{"formula": "Sr-Mg-Sc compound SrMg₄Sc", "sg": "#216", "case": "+1.6% uniaxial strain along [110]", "xc": "BEEF-vdW", "mean atomic volume [A^3/atom]": 27}
{"formula": "CsCl-type SrTe", "sg": "Pm-3m", "xc": "HLE17", "computed energy gap [eV]": 1.3, "experiment": "SrTe (Fm-3m): smallest direct gap 3.6 eV (optical spectroscopy)"}
{"formula": "Ir-Ag-Cu-Al compound IrAgCu₂Al₄", "sg": "#156", "xc": "DFT (PBEsol)", "mean atomic volume [A^3/atom]": 15}
{"formula": "vanadium phosphide VP₂", "sg": "#191", "xc": "HSE12s", "DOS within ~0.2 eV of EF [states/eV per atom]": 0.436, "average Fermi velocity [10⁵ m/s]": 6.465}